DFT results

orthorhombic NaRbTe2Zn in Cmc2_1, #36 / r2SCAN+rVV10 (remark: without LO-TO splitting) / maximum zone-center phonon frequency (no LO-TO splitting): 233 cm^-1
monoclinic Cl2MoO2 in Cc, #9 / r2SCAN+D4 (remark: without LO-TO splitting) / maximum zone-center phonon frequency (no LO-TO splitting): 978 cm^-1
ScAl3O6 in Cm / r2SCAN (remark: without LO-TO splitting) / maximum zone-center phonon frequency (no LO-TO splitting): 813 cm^-1
tetragonal O4PaTl in I4_1/a, #88 / r2SCAN (remark: without LO-TO splitting) / maximum zone-center phonon frequency (no LO-TO splitting): 627 cm^-1
monoclinic Cd2HgMgTe4 in C2, #5 / r2SCAN+rVV10 (remark: without LO-TO splitting) / maximum zone-center phonon frequency (no LO-TO splitting): 252 cm^-1
cubic AlF6KNa2 in Fm-3m, #225 / r2SCAN+rVV10 (remark: without LO-TO splitting) / maximum zone-center phonon frequency (no LO-TO splitting): 627 cm^-1
orthorhombic CCl2NSSc in Pmc2_1, #26 / r2SCAN+rVV10 (remark: without LO-TO splitting) / maximum zone-center phonon frequency (no LO-TO splitting): 2158 cm^-1
InTiTaN4 in Ima2 / r2SCAN (remark: without LO-TO splitting) / maximum zone-center phonon frequency (no LO-TO splitting): 809 cm^-1
monoclinic B5H9La4O10 in C2, #5 / HSE06 (remark: without LO-TO splitting) / maximum zone-center phonon frequency (no LO-TO splitting): 3700 cm^-1
rhombohedral CoLiO2 in R3m, #160 / r2SCAN+U (remark: without LO-TO splitting) / maximum zone-center phonon frequency (no LO-TO splitting): 622 cm^-1 [experiment: CoLiO2 (R-3m): highest zone-centre phonon 594 cm⁻¹ (powder, Raman mapping)]
tetragonal Ga2KNaSe4 in I422, #97 / r2SCAN+rVV10 (remark: without LO-TO splitting) / maximum zone-center phonon frequency (no LO-TO splitting): 281 cm^-1
monoclinic LaO9V3 in P2_1/m, #11 / r2SCAN (remark: without LO-TO splitting) / maximum zone-center phonon frequency (no LO-TO splitting): 994 cm^-1